How well do first-principles methods describe LiPtAl2 (Fm-3m)?

### Volume
| source | value | notes |
|---|---|---|
| PET-OMAD-S (machine-learned potential) | 13.75 Å³/atom | calculated |
| HISS | 13.68 Å³/atom | calculated |
| PET-OMat-S (machine-learned potential) | 14.1 Å³/atom | calculated |
| r2SCAN+rVV10 | 13.74 Å³/atom | calculated |
| r²SCAN | 13.82 Å³/atom | calculated |
| DFT-LDA | 13.48 Å³/atom | calculated |
| MS0 | 13.73 Å³/atom | calculated |
| GGA-PBE | 14.11 Å³/atom | calculated |
| WC | 13.92 Å³/atom | calculated |
| GGA-PBEsol | 13.75 Å³/atom | calculated |
| HSE | 13.79 Å³/atom | calculated |
| experiment | 13.44 Å³/atom | diffraction |

### Lattice constant a
| source | value | notes |
|---|---|---|
| r²SCAN | 6.042 Å | calculated |
| GGA-PBEsol | 6.037 Å | calculated |
| experiment | 5.991 Å | diffraction |